| Formula | Symmetry | System | Theory | Remark | Result | observed |
|---|---|---|---|---|---|---|
| delafossite PdCoO2 (11-20) | - | 8.4 Å film | DFT-PBE | doubtful: it includes the strain energy of another functional's geometry | surface energy per unit area 1.45 J m-2 | - |
| Ga2InAsSb2 | P3m1, #156 | - | PET-MAD-S 1.6 (machine-learned potential) | - | average volume per atom 28.9 Å3/atom | - |
| WZ InP (10-10) | - | 10.8 Å film | HSE06@PBE | - | calculated lowest direct band-gap energy E_dir 1.630 eV | InP (P63mc): band gap 1.42 eV (nanostructure, 300 K, photoluminescence) |
| BiSbTe2 | P3m1 | neutral Sb vacancy (site 3 of 3), 36-atom cell, from the pure elements | PBE+D3 | doubtful: it includes the strain energy of another functional's geometry | energy of formation 1.89 eV | - |
| indium iodide InI | Cmcm, #63 | (001)-oriented surface, 11.7 Å film | DFT-PBE | - | valence band maximum below the vacuum level 5.28 eV | - |
| strontium hafnium oxide SrHfO3 | Pnma, #62 | (100)-oriented surface, 11.6 Å film | vdW-DF-C09 | - | CBM depth below vacuum 1.84 eV | - |
| ordered Na0.5Li0.5NbO3 | R3, #146 | Cl_O defect (site 1 of 2), 1 in 24 | DFT-PBEsol | - | a-axis lattice constant 5.318 angstrom; lattice parameter c 15.15 angstrom; average distance from the dopant atom to the nearest neighboring atom 2.373 angstrom; change in average atomic volume 3.623 % | - |
| ordered In0.5Ga0.5S0.5Se0.5 | R3m, #160 | nanosheet, 1 layer | PBE+D3(BJ) | doubtful | CBM depth below vacuum 4.49 eV | - |
| hafnium iron germanide HfFe6Ge6 | P6/mmm, #191 | (10-11)-oriented surface, 3.8 Å film | DFT-PBEsol | not the ground state | total magnetic moment per atom 0.76 μB per atom | - |
| ScVS2Se2 | P3m1, #156 | neutral S_Se defect (next to 3 Sc), 24-atom cell | DFT (LDA) | - | DOS within ~0.4 eV of E_F 0.568 states/eV per atom; spin polarization ratio near the Fermi energy -9.39 %; M_tot per cell 3.351 μB; maximum site-projected spin moment 1.017 μB | - |
| magnesium zinc oxide Mg2ZnO3 | Cc, #9 | neutral V_Zn defect, 36-atom cell | DFT-PBEsol | - | calculated widest DOS gap near the Fermi level E_F 2.357 eV; calculated gap between the highest occupied and lowest unoccupied levels 0.000 eV | - |
| Pb3SeTe2 (10-10) | P-3m1, #164 | 15.5 Å film | DFT-PBEsol | - | CBM depth below vacuum 4.04 eV | - |
| intermetallic Fe2CoPt3Ni2 | Fmm2, #42 | - | DFT-PBE | - | DOS within ~0.4 eV of E_F 0.926 states/eV per atom; spin polarization ratio near the Fermi energy -49.64 %; maximum site-projected spin moment 2.890 μB | - |
| In5GaTe5Se | - | nanosheet | PBE+rVV10L | - | valence band maximum below the vacuum level 5.46 eV | - |
| tin oxide SnO | Pmn21, #31 | Cl_O defect, 1 in 16 | r2SCAN+D3(BJ) | - | maximum site-projected spin moment 0.055 μB | - |
| cesium sodium gallium chloride Cs2NaGaCl6 | R-3m, #166 | - | PBE+D3(BJ) | - | conduction-band effective mass 0.77 m_0 | - |
| Y3Sc4InN8 | Pm | neutral Y vacancy (site 3 of 3), 32-atom cell, from the pure elements | DFT-PBEsol | doubtful: it includes the strain energy of another functional's geometry | energy of formation 9.28 eV | - |
| Hf2N2ClBr | R3m | sheet, 1 layer | DFT-PBE | - | calculated band gap 2.22 eV | - |
| ordered Cd0.5Zn0.5S | P3m1, #156 | - | PBE0@PBE | - | calculated lowest direct band-gap energy E_dir 3.193 eV | - |
| rubidium nickel telluride Rb2NiTe2 | Immm, #71 | (010)-oriented surface, 16.3 Å film | rev-vdW-DF2 | doubtful: it includes the strain energy of another functional's geometry | surface energy per unit area 0.44 J m-2 | - |
| RbNaHI (110) | P4mm, #99 | 9.2 Å film | HSE06@PBE | - | calculated lowest direct band-gap energy E_dir 4.249 eV | - |
| intermetallic Ta6Mo (001) | C2/m, #12 | 14.5 Å film | DFT (r2SCAN) | - | DOS within ~0.2 eV of E_F 0.998 states/eV per atom | - |
| titanium boride TiB | Pnma, #62 | Mg_Ti defect, 1 in 16 | DFT-PBEsol | - | DOS within ~0.4 eV of E_F 0.519 states/eV per atom | - |
| orthorhombic PtSi (010) | - | 3.6 Å film | CHGNet 0.3.0 (machine-learned potential) | - | surface energy per unit area 0.93 J m-2 | - |